{"compound": "sodium magnesium fluoride", "space_group": "Cmcm", "method": "GGA-PBEsol", "average volume per atom [Å^3/atom]": 11.0, "measured": "NaMgF3 (Pnma): volume 11.15 Å³/atom (25 K, diffraction)"}
{"compound": "MnFePdNi", "space_group": "Pmmm", "method": "PET-OMat-S (machine-learned potential)", "average volume per atom [Å^3/atom]": 13.0}
{"compound": "Al3P2As", "space_group": "Cm", "method": "MACE-MPA-0 (machine-learned potential)", "average volume per atom [Å^3/atom]": 21.6}
{"compound": "ZrNb2MoN4", "space_group": "P-3m1", "system": "biaxially strained by +2% in the (11-20) plane", "method": "GGA-PBEsol", "average volume per atom [Å^3/atom]": 11.0}
{"compound": "In5N2As3", "space_group": "R3m", "system": "-0.8% uniaxial strain along [0001]", "method": "PET-OMAD-S (machine-learned potential)", "average volume per atom [Å^3/atom]": 22.7}
{"compound": "Sr4Fe6MoO16", "space_group": "Fmm2", "method": "PBE+U", "average volume per atom [Å^3/atom]": 18.8}
{"compound": "cubic perovskite CaHfO3", "space_group": "Pm-3m", "system": "at 8 GPa", "method": "r²SCAN", "average volume per atom [Å^3/atom]": 12.9}
{"compound": "wurtzite zinc sulfide", "space_group": "P63mc", "system": "biaxially strained by +2% in the (0001) plane", "method": "Stillinger-Weber (force field)", "average volume per atom [Å^3/atom]": 20.1, "measured": "unstrained ZnS (P63mc): volume 19.81 Å³/atom (diffraction)"}
{"compound": "In2YAlN4", "space_group": "P3m1", "method": "GGA-PBE", "average volume per atom [Å^3/atom]": 15.2}
{"compound": "B31 nickel monosilicide", "system": "pressurized to 4 GPa", "method": "GGA-PBEsol", "average volume per atom [Å^3/atom]": 11.6, "measured": "NiSi (Pnma) at ambient pressure: volume 12.09 Å³/atom (diffraction)"}
{"compound": "K2TeOF4", "space_group": "Cmcm", "system": "pressurized to 4.5 GPa", "method": "GGA-PBEsol", "average volume per atom [Å^3/atom]": 15.3, "measured": "K2TeOF4 (Cmcm) at ambient pressure: volume 17.95 Å³/atom (diffraction)"}
{"compound": "Cd3Hg2S4Se", "space_group": "R3m", "method": "PET-OMat-S (machine-learned potential)", "average volume per atom [Å^3/atom]": 27.2}
{"compound": "technetium dioxide", "space_group": "Fm-3m", "method": "GGA-PBEsol", "average volume per atom [Å^3/atom]": 9.2}
{"compound": "gallium niobate", "space_group": "C2/m", "method": "GGA-PBEsol", "average volume per atom [Å^3/atom]": 12.4, "measured": "GaNbO4 (C2): volume 12.59 Å³/atom (diffraction)"}
{"compound": "SnP3", "space_group": "R-3m", "system": "at 8 GPa", "method": "PET-MAD-S 1.6 (machine-learned potential)", "average volume per atom [Å^3/atom]": 18.4, "measured": "SnP3 (R-3m) at ambient pressure: volume 20.65 Å³/atom (diffraction)"}
{"compound": "TiF2Br2", "space_group": "Cmmm", "system": "biaxially strained by +1.6% in the (010) plane", "method": "PBE+D3(BJ)", "average volume per atom [Å^3/atom]": 25.2}
{"compound": "Co2PtNiAl4", "space_group": "P4/mmm", "method": "MACE-MPA-0 (machine-learned potential)", "average volume per atom [Å^3/atom]": 12.4}
{"compound": "TaNb2N3", "space_group": "P-6m2", "system": "biaxially strained by +2.25% in the (0001) plane", "method": "DFT-LDA", "average volume per atom [Å^3/atom]": 10.9}
{"compound": "Pd4Se3S5", "space_group": "R3", "system": "biaxially strained by -0.8% in the (0001) plane", "method": "GGA-PBEsol", "average volume per atom [Å^3/atom]": 17.7}
{"compound": "α-cuprous aluminum tetrachloride", "system": "under uniaxial strain of -0.5% in the [001] direction", "method": "MACE-MPA-0+D3(BJ) (machine-learned potential)", "average volume per atom [Å^3/atom]": 24.2, "measured": "unstrained CuAlCl4 (Pna21): volume 25.06 Å³/atom (293 K, diffraction)"}
{"compound": "Zn2MgBr6", "space_group": "P-3m1", "method": "WC", "remark": "doubtful: it relaxed to a cell whose proportions differ from the given one's by over 8%", "average volume per atom [Å^3/atom]": 26.1}
{"compound": "aluminum arsenide", "method": "rSCAN", "average volume per atom [Å^3/atom]": 22.9, "measured": "volume 22.67 Å³/atom (diffraction)"}
{"compound": "Ti4Cr2Ge5", "space_group": "Ibam", "method": "GGA-PBE", "average volume per atom [Å^3/atom]": 14.9}
{"compound": "L12 NbCo3", "method": "CHGNet 0.3.0 (machine-learned potential)", "average volume per atom [Å^3/atom]": 12.2}
{"compound": "L10 AuCu", "system": "biaxially strained by -1% in the (001) plane", "method": "GGA-PBEsol", "average volume per atom [Å^3/atom]": 14.4, "measured": "unstrained AuCu (P4/mmm): volume 14.39 Å³/atom (diffraction)"}
{"compound": "tetragonal SRO", "space_group": "I4/mcm", "system": "biaxially strained by -3% in the (001) plane", "method": "MACE-MPA-0 (machine-learned potential)", "average volume per atom [Å^3/atom]": 12.3, "measured": "unstrained SrRuO3 (Pnma): volume 12.08 Å³/atom (diffraction)"}
{"compound": "Mg6ZnO7", "space_group": "R-3m", "system": "under uniaxial strain of +1% in the [11-20] direction", "method": "MACE-MPA-0 (machine-learned potential)", "average volume per atom [Å^3/atom]": 9.8}
{"compound": "Ba2SnTiO6", "space_group": "P4/mmm", "system": "under uniaxial strain of +0.5% in the [100] direction", "method": "PET-OMat-S (machine-learned potential)", "average volume per atom [Å^3/atom]": 13.9}
{"compound": "TaWS4", "space_group": "P-6m2", "method": "PBE+D3(BJ)", "average volume per atom [Å^3/atom]": 18.1}
{"compound": "Ca3Co2Si4O14", "space_group": "Cm", "method": "PBE+U", "average volume per atom [Å^3/atom]": 13.8}
{"compound": "Ba2SrTi3O9", "space_group": "Cmmm", "system": "+3% biaxial strain in the (001) plane", "method": "SevenNet-l3i5 (machine-learned potential)", "average volume per atom [Å^3/atom]": 13.4}
{"compound": "Sc4InN5", "space_group": "R-3m", "method": "PET-MAD-S 1.6 (machine-learned potential)", "average volume per atom [Å^3/atom]": 11.5}